Calculated properties

* PbGeCSe (space group P3m1): RPBE density of states within about 0.2 eV of the Fermi energy 0.354 states/eV per atom, average electron speed at the Fermi level 8.125 10⁵ m/s
* Na₄Au₃ (space group No. 65), biaxial ε∥ = +1%, (001) plane: rev-vdW-DF2 density of states within about 0.2 eV of the Fermi energy 0.266 states/eV per atom
* Ta2WN3 (space group P-6): DFT (LDA) density of states within about 0.2 eV of the Fermi energy 0.361 states/eV per atom
* FeNiB (space group No. 69): SCAN density of states within about 0.2 eV of the Fermi energy 0.549 states/eV per atom, spin polarization around the Fermi energy -46.41 %, largest local spin magnetic moment μ_spin 2.405 μ_B
* CaCdGe (space group P-62m), on the lattice of CaCdSn: DFT-r2SCAN density of states within about 0.2 eV of the Fermi energy 0.097 states/eV per atom
* V₄Zn₅ (space group No. 139), biaxial ε∥ = +1.6%, (001) plane: DFT-r2SCAN density of states within about 0.2 eV of the Fermi energy 0.606 states/eV per atom
* TiBi (space group Fm-3m), on the lattice of ScBi: DFT-PBEsol density of states within about 0.2 eV of the Fermi energy 1.610 states/eV per atom, average electron speed at the Fermi level 1.999 10⁵ m/s, spin polarization around the Fermi energy 64.12 %, largest local spin magnetic moment μ_spin 0.639 μ_B
* AgPt₃Au₂ (space group No. 5), +1.6% equibiaxial strain in (001), other strain components zero: DFT-r2SCAN density of states within about 0.2 eV of the Fermi energy 0.615 states/eV per atom, E_strain 10.00 meV/atom, average in-plane stress (σxx + σyy)/2 (tensile > 0) 5.915 GPa
* HfTiGeSi₃ (space group No. 5), ε = +1% along [100], all other strain components zero: DFT-r2SCAN density of states within about 0.2 eV of the Fermi energy 0.321 states/eV per atom
* Pb₅C₃Ge₂ (space group No. 160), under 2.5 GPa pressure: LAK density of states within about 0.2 eV of the Fermi energy 0.270 states/eV per atom
* VCu₂Ge (space group No. 123): DFT-PBEsol density of states within about 0.2 eV of the Fermi energy 0.536 states/eV per atom, average electron speed at the Fermi level 3.242 10⁵ m/s
* CsCl-type NiAl: DFT-PBEsol density of states within about 0.2 eV of the Fermi energy 0.413 states/eV per atom, average electron speed at the Fermi level 7.027 10⁵ m/s, VRH shear modulus G 78.16 GPa, Hill Young's modulus EH 203.9 GPa, C11 222.8 GPa, C12 149.5 GPa; vs expt.: shear modulus = 76 GPa, Young's modulus = 206 GPa (B2), C11 = 199 GPa, C12 = 135.4 GPa (single crystal)